Simulation summary

## A15 vanadium-gallium
DFT (PBEsol) results
remark: doubtful
net spin moment: 0.1 μB/atom

## CaPbTe2 (calcium lead telluride) (P4/mmm, No. 123), neutral H interstitial (H(i)), 32-atom cell, μi = μi(pure element)
AM05 results
remark: doubtful: it includes the strain energy of another functional's geometry
defect formation enthalpy ΔHf: 1.3 eV

## MgGeO3 (magnesium metagermanate) (C2/m, No. 12), neutral antisite Ge on the Mg sublattice (Ge(Mg)), supercell of 30 atoms
DFT (PBEsol) results
calculated maximum gap around the Fermi energy: 1.260 eV
calculated gap between the highest occupied and lowest unoccupied levels: 1.058 eV
lab value: undoped MgGeO3 (Pbca): optical gap 5.68 eV (polycrystal, 295 K, diffuse reflectance)

## HgZnSSe (R3m, No. 160), neutral Hg vacancy defect (Vac(Hg)) (site 2 of 4), 48-atom cell, μi = μi(pure element)
DFT (PBEsol) results
defect formation enthalpy ΔHf: 1.4 eV

## GeSiO4 (P-421m), (100) surface, 6.5 Å film
DFT (PBEsol) results
⟨dNN⟩: 1.765 Å
film thickness (nucleus to nucleus): 6.216 Å
minimum atomic pair distance r_min: 1.707 Å

## antifluorite dicalcium silicide
DFT (PBE) results
cell volume per atom: 31 Å³/atom

## TaMoSe4 (C2/m), sheet, 2 layers
DFT (r2SCAN) results
average DOS within approximately ±0.2 eV of the Fermi level: 0.538 states/eV per atom

## WMoSe4 (Pmma), sheet, 2 layers
HSE06@PBE results
calculated min. direct gap: 1.784 eV
lab value: bulk WMoSe4 (alloy, P63/mmc): smallest direct gap 1.56 eV (optical absorption at room temperature)

## 2H-molybdenum ditelluride (P63/mmc, No. 194), neutral Te vacancy defect (Vac(Te)), 24-atom host supercell, Mo-rich regime
PET-OMAD-S (machine-learned potential) results
remark: doubtful: it includes the strain energy of another functional's geometry
defect formation enthalpy ΔHf: 2.5 eV

## 211 MAX phase vanadium aluminum carbide, neutral vanadium vacancy defect (Va(V)), 32-atom cell, μi = μi(pure element)
TPSS results
remark: doubtful: it includes the strain energy of another functional's geometry
defect formation enthalpy ΔHf: 4.0 eV

## In9Al2GaSe12 (P31m)
MACE-MPA-0+D3(BJ) (machine-learned potential) results
cell volume per atom: 29 Å³/atom

## Ge3Si (P3m1, No. 156), Sb-for-Ge substitution (Sb(Ge)) (site 6 of 9), on 1 of 27 sublattice sites
LAK results
remark: doubtful: it includes the strain energy of another functional's geometry
ΔE_sub: 1.1 eV

## HfZr3 intermetallic (P63/mmc, No. 194)
DFT (PBE) results
remark: doubtful: it includes the strain energy of another functional's geometry
formation enthalpy: 0.0 eV/atom

## BiSbTe3 (P2/m, No. 10), two-dimensional (2D) nanosheet, 2-layer
r²SCAN+D3(BJ) results
EA: 4.3 eV

## Ga2AlSb3 (P3m1), neutral Al vacancy, 24-atom cell, from the pure elements
MACE-MPA-0+D3(BJ) (machine-learned potential) results
defect formation enthalpy ΔHf: 1.4 eV

## InGaSeTe (P3m1, No. 156), As-for-Te substitution (As(Te)) (next to 3 Ga), on 1 of 8 sublattice sites
PBE+D3(BJ) results
remark: doubtful: the moment doesn't fit the electron count, so bands are partly filled on this k-mesh
total spin magnetic moment of the cell: 0.866 μ_B
maximum atom-resolved spin moment: 0.060 μ_B